Simulation summary

Within HISS, SrPtP2 in P2/m is found to have a mean density of states in a window of roughly ±0.2 eV centred on EF of 0.051 states/eV per atom, a G_VRH of 45.16 GPa, a polycrystalline Young's modulus (Hill) of 114.5 GPa, a Poisson's ratio νH in the Hill approximation of 0.268, a speed of sound (longitudinal, polycrystalline) of 4.634 km s⁻¹ and a polycrystalline transverse sound velocity of 2.610 km s⁻¹.
Within vdW-DF-cx, CaZnGe in P4/nmm is found to have a mean density of states in a window of roughly ±0.2 eV centred on EF of 0.182 states/eV per atom.
BePbSn2Te4 in P2/m was studied in DFT (PBEsol), where its mean density of states in a window of roughly ±0.2 eV centred on EF equals 0.118 states/eV per atom, its G_VRH equals 24.10 GPa, its polycrystalline Young's modulus (Hill) equals 62.03 GPa, its Poisson's ratio νH in the Hill approximation equals 0.287, its speed of sound (longitudinal, polycrystalline) equals 3.393 km s⁻¹ and its polycrystalline transverse sound velocity equals 1.855 km s⁻¹.
Within AM05+U, LuAu5 in F-43m is found to have a mean density of states in a window of roughly ±0.2 eV centred on EF of 0.491 states/eV per atom.
Within DFT (PBEsol), WMo2Pt in P4/mmm is found to have a mean density of states in a window of roughly ±0.2 eV centred on EF of 0.807 states/eV per atom, an average Fermi velocity of 6.041 10⁵ m/s, a G_VRH of 130.2 GPa, a polycrystalline Young's modulus (Hill) of 341.4 GPa, a c11 of 404.0 GPa and a c12 of 250.8 GPa.
Within DFT-LDA, Ag in Fm-3m (-0.75% biaxial strain in the (110) plane) is found to have a mean density of states in a window of roughly ±0.2 eV centred on EF of 0.254 states/eV per atom, an average Fermi velocity of 14.42 10⁵ m/s, a free-carrier plasma energy averaged over all directions of 9.390 eV, a ρ × λ (directional average) of 8.137 10⁻¹⁶ Ω m², an E_strained − E_unstrained of 1.002 meV per atom and an avg. in-plane stress (+ = tension) of -1.529 GPa. In experiments on unstrained Ag (Fm-3m), the plasma energy is 9.01 eV (from infrared optical properties).
Within PBEsol+SOC, Fe7Co in R-3m is found to have a mean density of states in a window of roughly ±0.2 eV centred on EF of 0.800 states/eV per atom, a maximum site-projected spin moment of 2.527 μ_B and a magnitude of the largest atomic orbital magnetic moment of 0.078 μ_B.
Within r2SCAN meta-GGA, CaFe2Al3 in P4/mmm (+3.38% [110]/[001] shear strain) is found to have a mean density of states in a window of roughly ±0.2 eV centred on EF of 0.498 states/eV per atom, a near-EF spin polarization of -31.10 %, a maximum site-projected spin moment of 2.429 μ_B, an E_strained − E_unstrained of 3.231 meV per atom and a τ of 2.028 GPa.
Within DFT (PBEsol), Nb3Hg in Pm-3n is found to have a mean density of states in a window of roughly ±0.2 eV centred on EF of 1.560 states/eV per atom, a G_VRH of 42.17 GPa, a polycrystalline Young's modulus (Hill) of 117.3 GPa, a c11 of 308.6 GPa, a c12 of 114.8 GPa and a c44 of 22.29 GPa.
A15 V3Si in Pm-3n (+1.6% [111] uniaxial strain, lateral dimensions fixed) was studied in r2SCAN meta-GGA, where its mean density of states in a window of roughly ±0.2 eV centred on EF equals 1.434 states/eV per atom, its E_strained − E_unstrained equals 2.739 meV per atom and its axial stress under uniaxial loading (tensile positive) equals 4.425 GPa.
Within r2SCAN meta-GGA, W3VC2N2 in R-3m is found to have a mean density of states in a window of roughly ±0.2 eV centred on EF of 0.604 states/eV per atom.
CoAl3 in Cmcm was studied in HSE06 hybrid DFT, where its mean density of states in a window of roughly ±0.2 eV centred on EF equals 0.317 states/eV per atom.
Hf2CuC in P63/mmc was studied in r²SCAN+SOC, where its mean density of states in a window of roughly ±0.2 eV centred on EF equals 0.603 states/eV per atom.
Within DFT (PBEsol), Ta4Mo3 in R-3m is found to have a mean density of states in a window of roughly ±0.2 eV centred on EF of 0.700 states/eV per atom, a G_VRH of 84.85 GPa, a polycrystalline Young's modulus (Hill) of 227.7 GPa, a c11 of 340.4 GPa, a c12 of 192.0 GPa and a c13 of 186.9 GPa.
HfZr3C in Pm-3m was studied in r2SCAN meta-GGA, where its mean density of states in a window of roughly ±0.2 eV centred on EF equals 1.127 states/eV per atom, its free-carrier plasma energy averaged over all directions equals 3.805 eV and its ρ × λ (directional average) equals 11.67 10⁻¹⁶ Ω m².
HfPbSe3Te in P3m1 was studied in rVV10, where its mean density of states in a window of roughly ±0.2 eV centred on EF equals 0.310 states/eV per atom.
Within WC, Hf4SiP in I422 is found to have a mean density of states in a window of roughly ±0.2 eV centred on EF of 0.339 states/eV per atom.
Mg3Hf4Zr2 in P-1 was studied in HISS, where its mean density of states in a window of roughly ±0.2 eV centred on EF equals 0.383 states/eV per atom.
Within r²SCAN+rVV10, SrPtGe2 in R-3m is found to have a mean density of states in a window of roughly ±0.2 eV centred on EF of 0.293 states/eV per atom and an average Fermi velocity of 7.476 10⁵ m/s.
Within r2SCAN meta-GGA, Mo3S4Se2 in Cm is found to have a mean density of states in a window of roughly ±0.2 eV centred on EF of 0.391 states/eV per atom.
hexagonal Pd2Ge in P-62m (biaxially strained by +3% in the (0001) plane) was studied in r²SCAN+SOC, where its mean density of states in a window of roughly ±0.2 eV centred on EF equals 0.239 states/eV per atom, its E_strained − E_unstrained equals 8.366 meV per atom and its avg. in-plane stress (+ = tension) equals 2.194 GPa.
Within r²SCAN+SOC, Zn2C in P63/mmc (using the Al2C cell parameters) is found to have a mean density of states in a window of roughly ±0.2 eV centred on EF of 0.425 states/eV per atom.
rhombohedral Ni3C (+2% uniaxial deformation along [11-20]) was studied in DFT-LDA, where its mean density of states in a window of roughly ±0.2 eV centred on EF equals 0.644 states/eV per atom.
Within r2SCAN meta-GGA, Ba4PC in P2/m is found to have a mean density of states in a window of roughly ±0.2 eV centred on EF of 0.698 states/eV per atom.